Computed values

Task: estimate the r2SCAN meta-GGA result for Ca3Au2Pb in P4/mmm.
Answer: volume 25.5 Å³ per atom

Task: estimate the r2SCAN meta-GGA result for InPd6Ca in P-6m2.
Answer: volume 16.6 Å³ per atom

Task: estimate the r2SCAN+rVV10 result for BiSr2Cs2P in P4mm.
Answer: volume 43.4 Å³ per atom

Q: What does r2SCAN meta-GGA give for Ga2Pt2SrBa in P-3m1?
A: The volume is 25.4 Å³ per atom.

Task: estimate the r2SCAN meta-GGA result for BiBS3O12 in C2/c.
Answer: volume 12.9 Å³ per atom

Task: estimate the r2SCAN+U result for MgCeTlBr6 in P-31c.
Answer: volume 36.4 Å³ per atom

Task: estimate the r2SCAN+U result for Fr2LiCeCl6 in Fm-3m.
Answer: volume 31.1 Å³ per atom

Q: What does r2SCAN meta-GGA give for AlPdCa in Pbcm?
A: The volume is 20.9 Å³ per atom.

Task: estimate the r2SCAN meta-GGA result for Ra2B2O5 in P-1.
Answer: volume 16.7 Å³ per atom

Q: What does r2SCAN meta-GGA give for BaLaPd2Zn2 in P-3m1?
A: The volume is 24.6 Å³ per atom.

Q: What does r2SCAN meta-GGA give for Sc8P3Te4Se in R-3m?
A: The volume is 22.2 Å³ per atom.

Q: What does r2SCAN meta-GGA give for Pu2C3-type Gd2C3?
A: The volume is 14.5 Å³ per atom.

Q: What does r2SCAN+rVV10 give for InPdSrBa in R3m?
A: The volume is 38.8 Å³ per atom.

Task: estimate the r2SCAN+U+rVV10 result for Fe2LiBr6 in C2/c.
Answer: volume 30.1 Å³ per atom

Q: What does r2SCAN meta-GGA give for Ni8ZrLaB2 in P6/mmm?
A: The volume is 12.2 Å³ per atom.

Task: estimate the r2SCAN meta-GGA result for Ni2Co2Te5 in P-1.
Answer: volume 20.1 Å³ per atom

Q: What does r2SCAN meta-GGA give for Zn7Ag5Ca in Imm2?
A: The volume is 17.2 Å³ per atom.

Q: What does r2SCAN meta-GGA give for La2MgSnO6 in R-3?
A: The volume is 12.9 Å³ per atom.

Task: estimate the r2SCAN+rVV10 result for C26H24Cl2N8NiO10S2 in P-1.
Answer: volume 10.2 Å³ per atom

Q: What does r2SCAN+rVV10 give for Ba8PdAu3 in R-3m?
A: The volume is 46.6 Å³ per atom.

Q: What does r2SCAN+rVV10 give for C11H8Cl2N2OZn in C2/c?
A: The volume is 11.5 Å³ per atom.

Q: What does r2SCAN+rVV10 give for Cs3Au2Br11 in P21/c?
A: The volume is 34.6 Å³ per atom.
As measured, it has a volume of 35.62 Å³/atom (diffraction).

Q: What does r2SCAN+U give for BiNi4O8 in R-3?
A: The volume is 11.4 Å³ per atom.

Q: What does r2SCAN+rVV10 give for C12H2AgCl2N4 in P2/c?
A: The volume is 12.5 Å³ per atom.
Experiment gives it a volume of 12.97 Å³/atom (110 K, diffraction).

Q: What does r2SCAN meta-GGA give for Al8Au4SrSi in I4/mmm?
A: The volume is 18.8 Å³ per atom.

Q: What does r2SCAN+U give for NiTeF6 in R-3?
A: The volume is 14.0 Å³ per atom.

Q: What does r2SCAN meta-GGA give for Pt4Y3Si4 in Immm?
A: The volume is 17.7 Å³ per atom.

Q: What does r2SCAN meta-GGA give for Hf5Ni2Pt in Ibam?
A: The volume is 18.2 Å³ per atom.

Task: estimate the r2SCAN+rVV10 result for gibbsite AlO3H3.
Answer: volume 7.1 Å³ per atom
In the lab, it shows a volume of 7.39 Å³/atom (diffraction).

Q: What does r2SCAN meta-GGA give for In4PtIrSr2 in Amm2?
A: The volume is 24.4 Å³ per atom.

Q: What does r2SCAN meta-GGA give for Ag2MgCa in P4/mmm?
A: The volume is 21.5 Å³ per atom.

Task: estimate the r2SCAN meta-GGA result for PdMg11La in C2/m.
Answer: volume 22.8 Å³ per atom